DFT results

ilmenite-type zinc metastannate / PBEsol / volume per atom: 11.5 A^3/atom
Cu5PdAu6In4 in Fmmm / PBEsol / volume per atom: 16.0 A^3/atom
Ba2Ag2Cu2SeS3 in Cm / HSE06 / volume per atom: 22.8 A^3/atom
CaMg5Zn2 in Immm / r²SCAN / volume per atom: 22.2 A^3/atom
Pd4PtTa2 in C2/m / PBEsol+SOC / volume per atom: 15.2 A^3/atom
TiCoGeSi in Pmn21 / SevenNet-0 (machine-learned potential) / volume per atom: 13.4 A^3/atom
Au2SbSn in R3m / PBEsol / volume per atom: 23.1 A^3/atom
AlHfInTi in I4/mmm / vdW-DF2 / volume per atom: 20.0 A^3/atom
NbPt2Se3Te3 in Cm / rev-vdW-DF2 / volume per atom: 24.6 A^3/atom
BaS3Sc2 in P-3m1 / SevenNet-0 (machine-learned potential) / volume per atom: 22.2 A^3/atom
Ti3MoIr2 in Cmmm / PET-MAD-S 1.6 (machine-learned potential) / volume per atom: 15.1 A^3/atom
Ca2CuMg2 in R-3m / r²SCAN / volume per atom: 25.8 A^3/atom
HfSi2 (hafnium disilicide) in P6222 / PBEsol / volume per atom: 15.8 A^3/atom; vs experiment: HfSi2 (Cmcm): volume 16.23 Å³/atom (diffraction)
CuFe2Ti3 in P4/mmm / PET-OMat-S (machine-learned potential) / volume per atom: 13.4 A^3/atom
Al2Ga2RuSc3Zn in Amm2 / r²SCAN+SOC / volume per atom: 17.5 A^3/atom
WPt2Cu in P4/mmm / r²SCAN / volume per atom: 14.4 A^3/atom
Al2CoTi in R-3m / PET-OMat-S (machine-learned potential) / volume per atom: 14.5 A^3/atom
Au2PRbSe4 in I222 / LDA (remark: doubtful: it relaxed to a cell whose proportions differ from the given one's by over 8%) / volume per atom: 26.1 A^3/atom
C2PbSi7 in Cm / GFN1-xTB (tight binding) / volume per atom: 18.5 A^3/atom
Ir2Rh in P4/mmm / PBEsol / volume per atom: 13.9 A^3/atom
Cr2Nb2V3 in C2/m / MACE-MPA-0 (machine-learned potential) / volume per atom: 14.3 A^3/atom
NiYZn3 in P21/m / r²SCAN+rVV10 / volume per atom: 16.5 A^3/atom
Cd2SeTe in I-42d / HSE06 / volume per atom: 32.0 A^3/atom
Pb4SeTe3 in Cmmm / AM05 / volume per atom: 32.4 A^3/atom
PtS6Sn2 in C2/m / HSE06+D3 / volume per atom: 22.0 A^3/atom
S4TiZr in P-1 / r²SCAN+D3(BJ) / volume per atom: 20.9 A^3/atom
Ga4SSe4Te in Pmm2 / PBEsol / volume per atom: 27.8 A^3/atom
Nb3Pt2Ta3 in R32 / SOGGA / volume per atom: 16.8 A^3/atom
Mg2Zn3S4Te in R3m / HSE06 / volume per atom: 22.8 A^3/atom
Nb2O5 (niobium pentoxide) in C2/m / HSE06 / volume per atom: 17.6 A^3/atom; vs experiment: Nb2O5 (C2/c): volume 11.91 Å³/atom (diffraction)
BiFeO4 in I41md / PBEsol / volume per atom: 12.3 A^3/atom
CsBeF3 in P212121 / PBEsol / volume per atom: 18.5 A^3/atom; vs experiment: CsBeF3 (Pnma): volume 18.54 Å³/atom (diffraction)